First-principles data

Q: What does HSEsol give for Mg4La2PtLi in Pm?
A: The computed bandgap is 0.0 eV.

Task: estimate the HSE06 result for orthorhombic MnPZr in No. 62.
Answer: computed bandgap 0.0 eV

Q: What does HISS give for the (101̄1) surface plane of hexagonal Si₃Yb₅ in No. 193 (7.1-Å-thick slab)?
A: The computed bandgap is 0.0 eV.

Task: estimate the HSE06 result for the (100) surface of NiAg2Zn5 in I4/mmm (6.0 Å film).
Answer: computed bandgap 0.0 eV

Task: estimate the HSE03 result for the (1 0 0) surface plane of tetragonal Cu₂GdGe₂ in No. 139 (6.0-Å-thick slab).
Answer: computed bandgap 0.0 eV

Q: What does HSE06 give for the (100) surface of Sr5S4Se in C2/m (18.4 Å film)?
A: The computed bandgap is 1.6 eV.

Q: What does r2SCAN give for the (0 0 1) surface plane of tetragonal NZr₂ in No. 141 (7.1-Å-thick slab)?
A: The computed bandgap is 0.0 eV.

Task: estimate the HSE06 result for the (1 1 0) surface plane of orthorhombic MgO₄Zn₃ in No. 63 (11.0-Å-thick slab).
Answer: computed bandgap 3.2 eV
Experiment gives MgO4Zn3 (alloy, P63mc) a band gap of 3.83 eV (film, optical absorption).

Task: estimate the HSE06+D3 result for an atomically thin sheet of monoclinic S₄SnTe in No. 10 (2L).
Answer: computed bandgap 1.4 eV

Task: estimate the WC result for the (0 1 0) surface plane of orthorhombic MgS₃Zn₂ in No. 44 (17.4-Å-thick slab).
Answer: computed bandgap 2.4 eV

Task: estimate the HSE06 result for LuMoN3 in R3c.
Answer: computed bandgap 2.3 eV

Task: estimate the HSE06 result for the (1 0 0) surface plane of tetragonal F₂OPb₂ in No. 137 (16.3-Å-thick slab).
Answer: computed bandgap 4.2 eV

Task: estimate the HSE06 result for the (1 1 1) surface plane of cubic BRh₆Ti₂ in No. 225 (13.5-Å-thick slab).
Answer: computed bandgap 0.0 eV

Task: estimate the optB88-vdW result for orthorhombic InLuPd₆Sc₃Y in No. 44.
Answer: computed bandgap 0.0 eV

Task: estimate the r²SCAN+SOC result for orthorhombic BaIrRhSn₂ in No. 22.
Answer: computed bandgap 0.0 eV

Task: estimate the HSE12s result for trigonal F₆LiSrZn in No. 149.
Answer: computed bandgap 0.0 eV

Q: What does HSEsol give for the (1 0 1) surface plane of tetragonal Mn₄TiV₅ in No. 123 (11.2-Å-thick slab)?
A: The computed bandgap is 0.0 eV.

Task: estimate the HSE06 result for La2Zr2BiSb in Fmm2.
Answer: computed bandgap 0.0 eV

Q: What does vdW-DF-cx give for the (110) surface of BaAgAsTe3 in P21/m (11.6 Å film)?
A: The computed bandgap is 0.9 eV.

Q: What does MGGAC give for the (112̄0) surface plane of trigonal Co₃MoSi₅ in No. 156 (3.8-Å-thick slab)?
A: The computed bandgap is 0.0 eV.

Q: What does HISS give for the (1 0 1) surface plane of tetragonal CoHf₅Ru₄ in No. 123 (12.5-Å-thick slab)?
A: The computed bandgap is 0.0 eV.

Task: estimate the HSE06 result for Sc2IrAg in Fm-3m.
Answer: computed bandgap 0.0 eV

Task: estimate the mTASK result for monoclinic Pd₈SbSe₂ in No. 12.
Answer: computed bandgap 0.0 eV

Q: What does HSE06 give for the (101̄0) surface plane of hexagonal Al₂CIn in No. 194 (5.4-Å-thick slab)?
A: The computed bandgap is 0.0 eV.